DFT results

Calculations on Sr3Fe2MoO9 (space group No. 165) (temperature: 300) with Boltzmann equation in r2SCAN+U (remark: without scattering by spins) yield an average lattice thermal conductivity at 300 K (r2SCAN+U) of 1.89 W/mK, a lowest directional κ_L at 300 K (r2SCAN+U, phonon BTE) of 1.78 W/mK and a r2SCAN+U Boltzmann-transport phonon thermal conductivity anisotropy factor (highest/lowest direction) at T = 300 K of 1.19. With Boltzmann equation in r2SCAN+U, we obtain for double perovskite Ba2NiMoO6 (space group No. 225) (temperature: 300) (remark: without scattering by spins) an average lattice thermal conductivity at 300 K (r2SCAN+U) of 6.60 W/mK, a lowest directional κ_L at 300 K (r2SCAN+U, phonon BTE) of 6.60 W/mK and a r2SCAN+U Boltzmann-transport phonon thermal conductivity anisotropy factor (highest/lowest direction) at T = 300 K of 1.00. With Boltzmann equation in r2SCAN+U, we obtain for Lu2V2O7 (space group No. 2) (temperature: 300) (remark: without scattering by spins) an average lattice thermal conductivity at 300 K (r2SCAN+U) of 6.37 W/mK, a lowest directional κ_L at 300 K (r2SCAN+U, phonon BTE) of 5.69 W/mK and a r2SCAN+U Boltzmann-transport phonon thermal conductivity anisotropy factor (highest/lowest direction) at T = 300 K of 1.24. With Boltzmann equation in r2SCAN+U, we obtain for Ca2VO3 (space group No. 12) (temperature: 300) (remark: without scattering by spins) an average lattice thermal conductivity at 300 K (r2SCAN+U) of 20.59 W/mK, a lowest directional κ_L at 300 K (r2SCAN+U, phonon BTE) of 19.71 W/mK and a r2SCAN+U Boltzmann-transport phonon thermal conductivity anisotropy factor (highest/lowest direction) at T = 300 K of 1.12. With Boltzmann equation in r2SCAN+U, we obtain for NiSO4 (space group No. 62) (temperature: 300) (remark: without scattering by spins) an average lattice thermal conductivity at 300 K (r2SCAN+U) of 3.71 W/mK, a lowest directional κ_L at 300 K (r2SCAN+U, phonon BTE) of 3.27 W/mK and a r2SCAN+U Boltzmann-transport phonon thermal conductivity anisotropy factor (highest/lowest direction) at T = 300 K of 1.34. Calculations on MgFeBr4 (space group P-1) (temperature: 300) with Boltzmann equation in r2SCAN+U+rVV10 (remark: without scattering by spins) yield an average lattice thermal conductivity at 300 K (r2SCAN+U) of 2.67 W/mK, a lowest directional κ_L at 300 K (r2SCAN+U, phonon BTE) of 0.67 W/mK and a r2SCAN+U Boltzmann-transport phonon thermal conductivity anisotropy factor (highest/lowest direction) at T = 300 K of 5.86. With Boltzmann equation in r2SCAN+U, we obtain for rhombohedral BiFeO3 (space group R3c) (temperature: 300) (remark: without scattering by spins) an average lattice thermal conductivity at 300 K (r2SCAN+U) of 3.77 W/mK, a lowest directional κ_L at 300 K (r2SCAN+U, phonon BTE) of 3.67 W/mK and a r2SCAN+U Boltzmann-transport phonon thermal conductivity anisotropy factor (highest/lowest direction) at T = 300 K of 1.04. Experimentally, BiFeO3 (R3c) has a thermal conductivity of 2.17 W/(m K) (295 K, optothermal Raman thermometry). With Boltzmann equation in r2SCAN+U, we obtain for Mg11Mn2O13 (space group No. 71) (remark: without scattering by spins) an average lattice thermal conductivity at 300 K (r2SCAN+U) of 18.66 W/mK. With Boltzmann equation in r2SCAN+U, we obtain for LaMoO3 (space group No. 62) (temperature: 300) (remark: without scattering by spins) an average lattice thermal conductivity at 300 K (r2SCAN+U) of 5.20 W/mK, a lowest directional κ_L at 300 K (r2SCAN+U, phonon BTE) of 4.98 W/mK and a r2SCAN+U Boltzmann-transport phonon thermal conductivity anisotropy factor (highest/lowest direction) at T = 300 K of 1.09. With Boltzmann equation in r2SCAN+U, we obtain for MnVO4 (space group No. 62) (temperature: 300) (remark: without scattering by spins) an average lattice thermal conductivity at 300 K (r2SCAN+U) of 4.86 W/mK, a lowest directional κ_L at 300 K (r2SCAN+U, phonon BTE) of 4.44 W/mK and a r2SCAN+U Boltzmann-transport phonon thermal conductivity anisotropy factor (highest/lowest direction) at T = 300 K of 1.14. With Boltzmann equation in r2SCAN+U, we obtain for LiTi(HAsO4)(AsO4) (space group No. 7) (temperature: 300) an average lattice thermal conductivity at 300 K (r2SCAN+U) of 1.74 W/mK, a lowest directional κ_L at 300 K (r2SCAN+U, phonon BTE) of 1.54 W/mK, a r2SCAN+U Boltzmann-transport phonon thermal conductivity anisotropy factor (highest/lowest direction) at T = 300 K of 1.34, a mean relative phonon linewidth at 300 K (BTE, r2SCAN+U) of 5.50 % and an off-diagonal share of the phonon thermal conductivity at 300 K in an r2SCAN+U BTE calculation of 44.00 %. With Boltzmann equation in r2SCAN+U, we obtain for Li5VSi2O8 (space group No. 4) (temperature: 300) (remark: without scattering by spins) an average lattice thermal conductivity at 300 K (r2SCAN+U) of 5.26 W/mK, a lowest directional κ_L at 300 K (r2SCAN+U, phonon BTE) of 4.27 W/mK and a r2SCAN+U Boltzmann-transport phonon thermal conductivity anisotropy factor (highest/lowest direction) at T = 300 K of 1.35. With Boltzmann equation in r2SCAN+U, we obtain for HfVO4 (space group P2/c) (temperature: 300) (remark: without scattering by spins) an average lattice thermal conductivity at 300 K (r2SCAN+U) of 8.30 W/mK, a lowest directional κ_L at 300 K (r2SCAN+U, phonon BTE) of 6.02 W/mK and a r2SCAN+U Boltzmann-transport phonon thermal conductivity anisotropy factor (highest/lowest direction) at T = 300 K of 1.61. Calculations on perovskite ScCrO3 (temperature: 300) with Boltzmann equation in r2SCAN+U (remark: without scattering by spins) yield an average lattice thermal conductivity at 300 K (r2SCAN+U) of 5.94 W/mK, a lowest directional κ_L at 300 K (r2SCAN+U, phonon BTE) of 5.36 W/mK and a r2SCAN+U Boltzmann-transport phonon thermal conductivity anisotropy factor (highest/lowest direction) at T = 300 K of 1.24. With Boltzmann equation in r2SCAN+U, we obtain for Bi2FeGaO6 (space group No. 146) (temperature: 300) (remark: without scattering by spins) an average lattice thermal conductivity at 300 K (r2SCAN+U) of 3.53 W/mK, a lowest directional κ_L at 300 K (r2SCAN+U, phonon BTE) of 3.38 W/mK and a r2SCAN+U Boltzmann-transport phonon thermal conductivity anisotropy factor (highest/lowest direction) at T = 300 K of 1.06. With Boltzmann equation in r2SCAN+U, we obtain for LiMnVO4 (space group No. 63) (temperature: 300) (remark: without scattering by spins) an average lattice thermal conductivity at 300 K (r2SCAN+U) of 6.19 W/mK, a lowest directional κ_L at 300 K (r2SCAN+U, phonon BTE) of 5.55 W/mK and a r2SCAN+U Boltzmann-transport phonon thermal conductivity anisotropy factor (highest/lowest direction) at T = 300 K of 1.25. Calculations on Ti2V(PO4)3 (space group No. 63) (temperature: 300) with Boltzmann equation in r2SCAN+U (remark: without scattering by spins) yield an average lattice thermal conductivity at 300 K (r2SCAN+U) of 14.94 W/mK, a lowest directional κ_L at 300 K (r2SCAN+U, phonon BTE) of 10.62 W/mK and a r2SCAN+U Boltzmann-transport phonon thermal conductivity anisotropy factor (highest/lowest direction) at T = 300 K of 1.78. With Boltzmann equation in r2SCAN+U, we obtain for Na2Ni3O5 (space group P-1) (temperature: 300) (remark: without scattering by spins) an average lattice thermal conductivity at 300 K (r2SCAN+U) of 7.72 W/mK, a lowest directional κ_L at 300 K (r2SCAN+U, phonon BTE) of 5.49 W/mK and a r2SCAN+U Boltzmann-transport phonon thermal conductivity anisotropy factor (highest/lowest direction) at T = 300 K of 1.94. Calculations on Fe2Ti2O7 (space group No. 2) (temperature: 300) with Boltzmann equation in r2SCAN+U (remark: without scattering by spins) yield an average lattice thermal conductivity at 300 K (r2SCAN+U) of 6.18 W/mK, a lowest directional κ_L at 300 K (r2SCAN+U, phonon BTE) of 5.55 W/mK and a r2SCAN+U Boltzmann-transport phonon thermal conductivity anisotropy factor (highest/lowest direction) at T = 300 K of 1.30. Calculations on B-site ordered inverse spinel NiFe2O4 (space group No. 91) (temperature: 300) with Boltzmann equation in r2SCAN+U (remark: without scattering by spins) yield an average lattice thermal conductivity at 300 K (r2SCAN+U) of 26.86 W/mK, a lowest directional κ_L at 300 K (r2SCAN+U, phonon BTE) of 26.64 W/mK and a r2SCAN+U Boltzmann-transport phonon thermal conductivity anisotropy factor (highest/lowest direction) at T = 300 K of 1.02. In the lab, NiFe2O4 (inverse spinel, Fd-3m) shows a thermal conductivity of 3.8 W/(m K) (298 K, approximate value). With Boltzmann equation in r2SCAN+U, we obtain for trirutile NiTa2O6 (remark: without scattering by spins) an average lattice thermal conductivity at 300 K (r2SCAN+U) of 6.36 W/mK. Calculations on Ni34Mn3O40 (space group No. 139) with Boltzmann equation in r2SCAN+U (remark: without scattering by spins) yield an average lattice thermal conductivity at 300 K (r2SCAN+U) of 16.46 W/mK. Calculations on rock-salt NiO (temperature: 300) with Boltzmann equation in r2SCAN+U (remark: without scattering by spins) yield an average lattice thermal conductivity at 300 K (r2SCAN+U) of 42.1 W/mK, a lowest directional κ_L at 300 K (r2SCAN+U, phonon BTE) of 42.14 W/mK and a r2SCAN+U Boltzmann-transport phonon thermal conductivity anisotropy factor (highest/lowest direction) at T = 300 K of 1.00. When it is measured, the thermal conductivity is 30 W/(m K) (300 K). Calculations on RbCrV2O7 (space group No. 14) (temperature: 300) with Boltzmann equation in r2SCAN+U (remark: without scattering by spins) yield an average lattice thermal conductivity at 300 K (r2SCAN+U) of 1.58 W/mK, a lowest directional κ_L at 300 K (r2SCAN+U, phonon BTE) of 1.38 W/mK and a r2SCAN+U Boltzmann-transport phonon thermal conductivity anisotropy factor (highest/lowest direction) at T = 300 K of 1.37. With Boltzmann equation in r2SCAN+U, we obtain for O3-LiCrO2 (temperature: 300) (remark: without scattering by spins) an average lattice thermal conductivity at 300 K (r2SCAN+U) of 15.34 W/mK, a lowest directional κ_L at 300 K (r2SCAN+U, phonon BTE) of 5.34 W/mK and a r2SCAN+U Boltzmann-transport phonon thermal conductivity anisotropy factor (highest/lowest direction) at T = 300 K of 3.81. With Boltzmann equation in r2SCAN+U, we obtain for Mn2VO5 (space group No. 62) (temperature: 300) (remark: without scattering by spins) an average lattice thermal conductivity at 300 K (r2SCAN+U) of 2.48 W/mK, a lowest directional κ_L at 300 K (r2SCAN+U, phonon BTE) of 2.04 W/mK and a r2SCAN+U Boltzmann-transport phonon thermal conductivity anisotropy factor (highest/lowest direction) at T = 300 K of 1.51. Calculations on Ni34Tc3O40 (space group No. 139) with Boltzmann equation in r2SCAN+U (remark: without scattering by spins) yield an average lattice thermal conductivity at 300 K (r2SCAN+U) of 15.6 W/mK. Calculations on Gd3CuO6 (space group No. 2) (temperature: 300) with Boltzmann equation in r2SCAN+U (remark: without scattering by spins) yield an average lattice thermal conductivity at 300 K (r2SCAN+U) of 3.70 W/mK, a lowest directional κ_L at 300 K (r2SCAN+U, phonon BTE) of 3.23 W/mK and a r2SCAN+U Boltzmann-transport phonon thermal conductivity anisotropy factor (highest/lowest direction) at T = 300 K of 1.27. Calculations on Ni34Ti3O40 (space group I4/mmm) with Boltzmann equation in r2SCAN+U (remark: without scattering by spins) yield an average lattice thermal conductivity at 300 K (r2SCAN+U) of 15.5 W/mK.